DFT results

With bond-order (force field), we obtain for Cd2ZnTe3 in Imm2 (under uniaxial strain of +1.5% in the [001] direction) an energy relative to the unstrained cell of 0.824 meV/atom and a uniaxial stress, positive in tension of 0.561 GPa.
Calculations on tetragonal beta-Bi2O3 with GGA-PBEsol yield a lattice constant a of 7.770 Å, a lattice constant c of 5.550 Å, a density of 9.237 g/cm³ and a mean distance to the nearest neighbour of 2.136 Å. Experiment gives it a = 7.743, c = 5.631 Å (β) and a density of 9.14 g/cm³ (β, tetragonal).
Calculations on a two-dimensional (2D) nanosheet of ordered PbSiS2Te0.5Se1.5 with GGA-PBEsol (remark: doubtful) yield an ionization energy of 4.9 eV.
With r²SCAN, we obtain for PtNi3Ge2Si2 in Pm (+3.6% isotropic strain within the (100) plane) a density of states within about 0.2 eV of the Fermi level of 0.350 states/eV per atom.
Calculations on Hg2Sb2Te5 in P-3m1 (+2% isotropic strain within the (0001) plane) with PBE+D3(BJ) yield a strain normal to the (0001) plane of -2.688 %.
With GGA-PBEsol, we obtain for Ni an elastic constant C12 of 183.3 GPa, an elastic constant C44 of 149.0 GPa, a largest spin moment on one atom of 0.628 μB, a Poisson's ratio (Hill average) of 0.296, a longitudinal speed of sound in a polycrystal of 6.284 km/s and a transverse speed of sound in a polycrystal of 3.384 km/s. Measurements on it find a C12 of 154.9 GPa (single crystal, 300 K), a C44 of 124.7 GPa (cubic, single crystal, 298 K), an ordered moment of 0.6 μB (fcc, for Ni, 0 K, neutron diffraction), a Poisson's ratio of 0.306 (isotropic, unmagnetised), a longitudinal speed of sound of 5700 m/s (293 K) and a transverse speed of sound of 3080 m/s (fcc).
With GGA-PBEsol, we obtain for Zr2VRu3Si3 in Amm2 (-4.5% strain along the [100] axis, no transverse cell relaxation) (remark: doubtful) a net magnetic moment of 0.0 μB/atom.
With GGA-PBE, we obtain for CsInHf2O6 in P4/mmm (6 GPa) (remark: doubtful: the gap is so narrow that the bands may be inverted) a mean electron effective mass of 0.28 m_e.